Calculated properties

* BiAlSb₂ [P4̄m2, no. 115]: r2SCAN+rVV10 V/N 35.6 Å³ per atom
* ScZn₃B [Pm3̄m, no. 221]: DFT-PBEsol (remark: without LO-TO splitting) highest optical phonon frequency at Γ 577 cm^-1
* ZrS₂, ultrathin sheet: DFT-PBEsol average two-dimensional elastic modulus E2D 76.01 N/m
* NiSnAs2 [R3m], +2% uniaxial strain along [11-20]: DFT-PBE computed band-gap energy 0.00 eV
* Be₂Zn₂STe₃ [Cm, no. 8], +1% equibiaxial strain in (001): DFT-PBEsol d_max from Be to its first coordination shell 2.137 angstrom, strain perpendicular to the (001) plane -0.787 %
* BiSbSe₃ [P2/m, no. 10]: SevenNet-0+D3(BJ) (machine-learned potential) V/N 27.3 Å³ per atom
* Na₂Fe₂Nb₄O₁₃ [C2/m, no. 12]: PBE+U formation energy from the elements -2.64 eV atom⁻¹
* TiSiO4 [F-43m]: DFT-PBE (remark: without LO-TO splitting) highest optical phonon frequency at Γ 1054 cm^-1
* ordered Ga₀.₂Al₀.₈As [Cm, no. 8]: DFT-PBEsol V/N 23.0 Å³ per atom
* InAl3O6 [R-3]: SevenNet-l3i5 (machine-learned potential) lowest zone-center optical phonon frequency (negative if imaginary) 124.8 cm^-1
* Mn₃Si [Pm3̄m, no. 221]: PW91 net spin moment 1.31 μ_B/atom
* Na₂H₂OSe [Pm, no. 6], under 8 GPa: HSEsol computed band-gap energy 3.43 eV
* ZnScAlO₄ [R3m, no. 160]: MACE-MPA-0+D3(BJ) (machine-learned potential) G_VRH 26.72 GPa, isotropic Young's modulus in the Voigt–Reuss–Hill (VRH) scheme 75.84 GPa, C11 202.3 GPa, C12 175.7 GPa, C13 95.27 GPa, C33 270.8 GPa
* MgSnGe₂N₄ [Cm, no. 8], under 20 GPa: HSE06@PBE computed smallest direct gap 2.166 eV
* AlAg [C2/m, no. 12], -1% equibiaxial strain in (100): EAM (force field) V/N 16.5 Å³ per atom [observed: unstrained AlAg (R-3m): volume 17.18 Å³/atom (diffraction)]
* CoNi₄Cu₅ [P6̄m2, no. 187], +3% biaxial strain in (0001), no Poisson relaxation: EAM (force field) strain energy per atom 20.61 meV atom⁻¹, mean in-plane stress σ∥ (positive = tensile) 8.786 GPa